First-principles data

formula & symmetry & system & method & result & measured \\
\hline
hexagonal La$_{2}$O$_{2}$S & - & - & r2SCAN+rVV10 & crystal density 5.78 g/cm³; energy relative to competing phases -117 meV atom⁻¹; cohesive energy 6.95 eV atom⁻¹ & density = 5730 kg/m³, or 5.73 g/cm³ \\
Al$_{2}$BaPd$_{2}$ & No. 139 & - & GGA-PBEsol & enthalpy of formation -0.6 eV atom⁻¹ & - \\
CdCsKS$_{4}$Si & No. 82 & - & r²SCAN & atomic volume 28 Å3/atom & - \\
zircon O$_{4}$ScV & - & start: r²SCAN & G₀W₀@r2SCAN & lowest direct QP gap from one-shot GW starting from r2SCAN 4.69 eV; energy difference between the lowest direct and fundamental quasiparticle gaps (G₀W₀, r²SCAN starting point) 0.00 eV & optical gap = 3.49 eV (77 K, lowest band of the luminescence excitation spectrum) \\
K2Ga2As2O7 & Imm2 & - & r2SCAN+rVV10 & crystal density 3.46 g/cm³; energy relative to competing phases 30 meV atom⁻¹; cohesive energy 4.46 eV atom⁻¹ & - \\
Cd$_{2}$Cs & No. 129 & - & r²SCAN & calculated bandgap energy 0.0 eV & - \\
AuSc$_{2}$ & No. 62 & - & r²SCAN & crystal density 7.47 g/cm³; energy relative to competing phases -91 meV atom⁻¹; cohesive energy 4.54 eV atom⁻¹; total DOS at the Fermi energy 0.57 per eV per atom & - \\
Br$_{3}$Sc & No. 148 & - & HSE & calculated direct band gap 4.37 eV & optical gap = 3.5 eV (p to d band edge, approximate, optical absorption) \\
La$_{2}$O$_{4}$Zn & No. 139 & substitutional Sr impurity at the La site & the study of a defect (r2SCAN, against HSE06's band edges) & formation energy of the defect with the Fermi level at mid-gap, under growth conditions that favour it 0.20 eV & - \\
LiN$_{2}$NiZr & No. 156 & - & r²SCAN & crystal density 6.00 g/cm³; cohesive energy 5.21 eV atom⁻¹; total DOS at the Fermi energy 0.30 per eV per atom & - \\
BeGeTh & No. 187 & - & r²SCAN & atomic volume 20 Å3/atom & - \\
antiperovskite NSbSr$_{3}$ & No. 221 & - & HSE & calculated bandgap energy 1.0 eV & optical gap = 1.15 eV (at an unstated temperature, by diffuse reflectance, on a powder) \\